{"compound": "uranium diantimonide", "space_group": "P4/nmm, No. 129", "measured": "formation enthalpy -173.6 kJ/mol (298.15 K, direct reaction calorimetry)", "method": "PET-OMat-S (machine-learned potential)", "E_f [eV/atom]": -0.26}
{"compound": "FeCo3Zn4", "space_group": "P4/mmm", "method": "SevenNet-l3i5 (machine-learned potential)", "remark": "without LO-TO splitting", "highest optical phonon frequency at Γ [cm^-1]": 300}
{"compound": "filled skutterudite CaOs₄Sb₁₂", "space_group": "Im-3, No. 204", "method": "PET-OMat-S (machine-learned potential)", "cell volume per atom [Å³/atom]": 24.7}
{"compound": "corundum-type gallium oxide", "system": "+2.4% biaxial strain in the (10-10) plane, other dimensions held", "method": "r²SCAN", "remark": "doubtful", "hole eff. mass (directional harmonic avg.) [m0]": 1.300}
{"compound": "C₆H₈Te₄", "space_group": "P1, No. 1", "system": "at 4 GPa", "method": "evGW0@PBEsol", "theoretical energy gap [eV]": 1.23}
{"compound": "manganese ditelluride", "space_group": "P-3m1, No. 164", "measured": "MnTe2 (Pa-3): volume 27.89 Å³/atom (diffraction)", "method": "rev-vdW-DF2", "cell volume per atom [Å³/atom]": 25.1}
{"compound": "palladium silicide", "space_group": "P-62m, No. 189", "system": "-3% biaxial strain in the (11-20) plane", "method": "TM", "electronic density of states near the Fermi level (within about 0.2 eV) [states/eV per atom]": 0.203}
{"compound": "Cd₄Sb₂Te", "space_group": "I4/mmm, No. 139", "method": "BEEF-vdW", "cell volume per atom [Å³/atom]": 35.2}
{"compound": "CaCoNiSi₂", "space_group": "I-4m2, No. 119", "method": "LDA", "electronic density of states near the Fermi level (within about 0.4 eV) [states/eV per atom]": 0.664}
{"compound": "AuCu₄NiSn₂", "space_group": "Amm2, No. 38", "method": "LDA", "electronic density of states near the Fermi level (within about 0.2 eV) [states/eV per atom]": 0.395}
{"compound": "TiSnPtS₆", "space_group": "P-31c, No. 163", "method": "optB88-vdW", "remark": "doubtful: it includes the strain energy of another functional's geometry", "E_f [eV/atom]": -0.93}
{"compound": "Tl₂CrFCl₃", "space_group": "Immm, No. 71", "method": "vdW-DF2", "theoretical energy gap [eV]": 0.00}
{"compound": "Zr₅Ta", "space_group": "P-62m, No. 189", "method": "r²SCAN", "mass density [g/cm^3]": 7.846, "average distance from each atom to its closest neighbor [angstrom]": 3.089, "lattice parameter a [angstrom]": 5.524, "lattice parameter c [angstrom]": 5.103, "mean bond length between the Zr site and its 12 nearest neighbours [angstrom]": 3.174}
{"compound": "InAl3PSb3", "space_group": "Pmm2", "method": "SOGGA11", "cell volume per atom [Å³/atom]": 28.2}
{"compound": "C22H15Br2O6P", "space_group": "P1", "method": "rVV10", "remark": "without LO-TO splitting", "highest optical phonon frequency at Γ [cm^-1]": 3168}
{"compound": "Ni₃Cu₇", "space_group": "C2/m, No. 12", "method": "GGA-PBEsol", "cell volume per atom [Å³/atom]": 11.1}